We ran PET-OMAD-S (machine-learned potential) on W2MoSi4Ge2 (C2) (-1.2% biaxial strain in the (001) plane) and found that its volume per atom is 13.6 Å³/atom.
When carbon (R-3, #148) is calculated with MACE-MPA-0 (machine-learned potential), the compression modulus is 421 GPa. As measured, C (cubic, Fd-3m) has a bulk modulus of 442 GPa (298 K).
We ran LAK on body-centered cubic molybdenum and found that its volume per atom is 16.3 Å³/atom. As measured, Mo (Im-3m) has a volume of 15.57 Å³/atom (diffraction).
We ran DFT (PBEsol) on a freestanding sheet of indium(II) sulfide (-0.75% biaxial strain in its plane) and found that its calculated bandgap energy is 2.04 eV.
When BaCdAsF (P4/nmm) is calculated with DFT (PBEsol), the lattice constant a is 4.379 Å, the cell parameter along the c axis is 9.411 Å, the mass per unit volume is 6.326 g/cm^3, the average nearest-neighbor distance is 2.698 Å, the smallest first-neighbour distance of barium is 2.629 Å and the first-shell Ba bond distance (max.) is 2.629 Å. Measurements on it find a = 4.401 Å (powder).
When As1 Cd2 I1 (R-3m, #166) is calculated with DFT (LDA), the volume per atom is 25.4 Å³/atom.
We ran WC on Nb1 Si6 Ta2 (C222, #21) (+6.75% shear strain between [100] and [001]) and found that its DOS near EF (about ±0.2 eV) is 0.379 states/eV per atom.
When chalcopyrite BeGeP2 (+3% uniaxial strain along [001]) is calculated with SCAN, the E_strain is 6.719 meV/atom and the σ (uniaxial, tension positive) is 4.230 GPa.